Simulation summary

hafnium zirconium nitride (Hf4ZrN5) (R-3m), pressurized to 10 GPa; PET-MAD-S 1.6 (machine-learned potential); atomic volume 11.3 Å³ per atom
Sc5N4P (C2/m); PET-OMAD-S (machine-learned potential) (remark: without LO-TO splitting); highest-frequency Γ mode without LO–TO splitting 571 cm⁻¹
AlAsGaSb (R3m), at the lattice parameters of GaAlPSb; GGA-PBE; calculated bandgap energy 0.46 eV
SrMgS2 (R-3m), +2% uniaxial strain along [11-20]; GW (G₀W₀@PBE); calculated lowest direct band-gap energy E_dir 4.232 eV
antimony phosphide, free-standing 2D crystal, strained +4.5% along both in-plane axes; revPBE+SOC; calculated lowest direct band-gap energy E_dir 0.342 eV
niobium nickel silicide (NbNiSi4) (F222); SCAN; atomic volume 13.6 Å³ per atom
CdPbSSe (Pmm2); DFT-LDA; CBM effective mass 0.31 m_e
NiCu2Al (P2/m), +1% biaxial strain in the (001) plane, other dimensions held; GGA-PBE; avg. NN distance rNN 2.542 Å; minimum first-shell coordination distance d_min of Ni 2.542 Å; longest Ni bond length in the first coordination shell 2.757 Å
wurtzite boron phosphide (P63mc); DFT-LDA; atomic volume 11.3 Å³ per atom [experimental value: BP (F-43m): volume 11.77 Å³/atom (diffraction)]
thallium indium disulfide-III (P63/mmc); AM05 (remark: doubtful: it includes the strain energy of another functional's geometry); formation energy from the elements -0.48 eV/atom
GeHfO8Si2 (P2221); r²SCAN; formation energy from the elements -2.74 eV/atom
Co2OS (P-4m2), (110)-layered antiferromagnetic order; PBE+D2 (remark: doubtful: it includes the strain energy of another functional's geometry); relative energy (reference: run with ferromagnetic initial moments) 14.40 meV per Co atom
intermetallic LaAuCdCu (F-43m), pressurized to 6 GPa; GGA-PBEsol; calculated bandgap energy 0.00 eV
Cu2S (P43212), -0.5% uniaxial strain along [110]; r²SCAN; mean transverse normal strain 0.203 %
SrTaNO2 (Ama2); GGA-PBEsol; D_calc 8.092 g/cm3; avg. NN distance rNN 2.112 Å; a-axis lattice constant 8.002 Å; unit cell dimension b 8.133 Å; c 7.936 Å; minimum Ta–neighbor distance d_min 1.962 Å
intermetallic PtNi2 (Immm); MACE-MPA-0 (machine-learned potential); formation energy from the elements -0.07 eV/atom
intermetallic CoCu (Fd-3m); GGA-PBE; total magnetic moment per atom 0.80 μB/atom
m-hafnia, (010) in-plane biaxial strain of +1%; GW (G₀W₀@PBE); calculated lowest direct band-gap energy E_dir 5.702 eV [experimental value: unstrained HfO2 (monoclinic, P21/c): smallest direct gap 5.61 eV (powder, 300 K, diffuse reflectance)]
intermetallic NiAgAl3 (P3m1); EAM (force field) (remark: doubtful: it relaxed to a cell whose proportions differ from the given one's by over 8%); atomic volume 17.4 Å³ per atom
aluminium titanate (Cmc21), uniaxially strained by +1% along [010]; GGA-PBEsol; a-axis lattice constant 3.618 Å; unit cell dimension b 9.545 Å; c 9.526 Å; D_calc 3.671 g/cm3; avg. NN distance rNN 1.856 Å; minimum first-shell coordination distance d_min of Ti 1.824 Å [experimental value: unstrained Al2TiO5 (Cmcm): density 3.68 g/cm³]
Zr2TaCo2Si3 (Cmc21); GGA-PBE (remark: doubtful: it includes the strain energy of another functional's geometry); formation energy from the elements -0.79 eV/atom
hafnium zirconium sulfide (HfZrS4) (P-3m1), uniaxially strained by -0.8% along [1-100]; HSE06@PBE; calculated bandgap energy 1.63 eV
intermetallic CoTi (Pm-3m); rSCAN (remark: doubtful); spin polarization around the Fermi energy 66.78 %; largest on-site spin moment 1.269 μB
zirconium tungsten niobium carbide (ZrWNbC3) (P3m1); GGA-PBEsol; formation energy from the elements -0.51 eV/atom
GeHfN8Si3Sn (Pm); HSE06@PBE; calculated bandgap energy 3.24 eV
potassium copper phosphide (K4CuP2) (R-3m); PET-OMat-S (machine-learned potential); B0 17 GPa
TeMoO6 (P4/mmm); GGA-PBE (remark: doubtful); density of states N(E) averaged over approximately EF ± 0.2 eV 0.030 states/eV per atom
hafnium tungsten oxide (HfWO5) (Pmn21), uniaxially strained by -0.5% along [001]; r²SCAN; calculated bandgap energy 1.22 eV
platinum nickel silicide (PtNi3Si8) (Cmmm); PET-OMat-S (machine-learned potential); atomic volume 14.1 Å³ per atom
zinc sulphide (P3m1); GGA-PBE; CBM effective mass 0.17 m_e [experimental value: ZnS (F-43m): electron mass 0.2 m_e (infrared cyclotron resonance in pulsed fields)]
hafnium zirconium titanium oxide (Hf2ZrTiO8) (P-42m), uniaxially strained by +1.6% along [100], zero transverse strain; GGA-PBE; calculated bandgap energy 3.29 eV
cubic perovskite STO; GGA-PBE (remark: doubtful: it includes the strain energy of another functional's geometry); relative energy E_rel (reference: R3m structure) 0.73 meV/atom